First-principles data

## Ca-Si co-doped wurtzite AlN with 16.7% Ca and 16.7% Si on the cation sites, (0001) film, biaxial strain ε = -2%, one quasi-random cation arrangement in an Al32Ca8Si8N48 cell
LDA results
remark: not checked against measurements
cell parameter a: 3.099 Å
lattice constant c: 5.108 Å

## AlTi2C MAX phase [P63/mmc]
PBEsol results
unit-cell edge length a: 3.0374 Å
lattice parameter c: 13.6355 Å
measured: a = 3.04 Å (Cr2AlC type)

## Mg-Ta co-doped wurtzite AlN with 16.7% Mg and 8.33% Ta on the cation sites, (0001) film, biaxial strain ε = -1%, one quasi-random cation arrangement in an Al36Mg8Ta4N48 cell
r2SCAN results
remark: not checked against measurements
cell parameter a: 3.152 Å
lattice constant c: 5.070 Å

## Ru (ruthenium metal) [P63/mmc], isobaric, 4 GPa hydrostatic pressure
PBEsol results
unit-cell edge length a: 2.681 Å
lattice parameter c: 4.232 Å

## hexagonal close-packed metallic lead
r2SCAN results
unit-cell edge length a: 3.505 Å
lattice parameter c: 5.827 Å
measured: a = 3.48, c = 5.59 Å (diffraction)

## Zr6CuBi2 [P-62m]
r2SCAN results
unit-cell edge length a: 7.821 Å
lattice parameter c: 3.814 Å

## RP-type layered perovskite Sr2ZrO4, (001) film under -2% biaxial strain, Pbca, axes of the ideal Ruddlesden-Popper cell with a ≤ b
LDA results
remark: not checked against measurements
lattice parameter along the a axis: 4.024 Å
lattice parameter b: 4.024 Å
lattice parameter c: 12.689 Å
cell volume divided by the number of formula units: 102.72 Å3
mean bridging-anion bond angle between neighbouring octahedra: 155.0 °

## CsCl-type AlY
r2SCAN results
unit-cell edge length a: 3.603 Å
measured: a = 3.754 Å (CsCl type, 298 K)

## the 180° domain wall on (21-30) in wurtzite Zn0.583Mg0.417O, an IDB* with a kink every 2½ cells, whose step moves those kinks, one random arrangement of 216 sites
r²SCAN+rVV10 results
cell length a (monodomain): 3.243 Å
single-domain lattice parameter c: 5.145 Å

## anatase TiO2 with 4 Ti replaced by Te in a supercell of 8 formula units, SG P1, 1 SQS cell, unstressed, ideal-anatase axes a ≤ b
LDA results
remark: not checked against measurements; the anatase cell is partly reconstructed; functionals give different forms of the anatase cell
lattice parameter along the a axis: 3.593 Å
lattice parameter b: 3.875 Å
lattice parameter c: 11.385 Å
cell volume divided by the number of formula units: 39.16 Å3
largest deviation of α, β or γ from 90°: 7.9 °

## Mg-Zr co-doped wurtzite AlN with 8.33% Mg and 8.33% Zr on the cation sites, (0001) film, biaxial strain ε = -3%, one quasi-random cation arrangement in an Al40Mg4Zr4N48 cell
r²SCAN+rVV10 results
remark: not checked against measurements
cell parameter a: 3.079 Å
lattice constant c: 5.111 Å

## Ruddlesden-Popper Sr3Ti2O7 with 1 Sr replaced by La and 1 Ti replaced by Sc per 2 formula units, lowest arrangement found, stress-free, space group P1, the ideal Ruddlesden-Popper cell's axes a ≤ b
PBEsol results
remark: not checked against measurements
lattice parameter along the a axis: 3.927 Å
lattice parameter b: 3.940 Å
lattice parameter c: 20.286 Å
cell volume divided by the number of formula units: 156.95 Å3
mean bridging-anion bond angle between neighbouring octahedra: 171.0 °
largest deviation of α, β or γ from 90°: 0.3 °